Computed values

At the r2SCAN meta-GGA level, GaAgRe2 (P4/mmm) (P = 2 GPa) shows an atomic volume of 14.8 Å3/atom.
At the PET-OMAD-S+D3(BJ) (machine-learned potential) level, GaYN2 (Pmc21) shows an atomic volume of 13.9 Å3/atom.
According to r2SCAN meta-GGA, TiPbO3 (R3m) has an atomic volume of 12.4 Å3/atom. Experiment gives TiPbO3 (P4mm) a volume of 12.62 Å³/atom (298 K, diffraction).
At the DFT (PBE) level, full-Heusler AlFeCo2 shows an atomic volume of 11.6 Å3/atom.
At the DFT (PBEsol) level, ZnGeN2 (P3m1) shows an atomic volume of 11.5 Å3/atom. Experiment gives ZnGeN2 (Pna21) a volume of 11.40 Å³/atom (diffraction).
According to MACE-MPA-0+D3(BJ) (machine-learned potential), SnPtS2Se2 (P3m1) has an atomic volume of 22.3 Å3/atom.
According to DFT (PBE), LaBrCl2 (Pm) (under uniaxial strain of -3% in the [100] direction) has an atomic volume of 28.6 Å3/atom.
According to DFT-LDA, AlMgCuAs2 (Pmmm) has an atomic volume of 21.2 Å3/atom.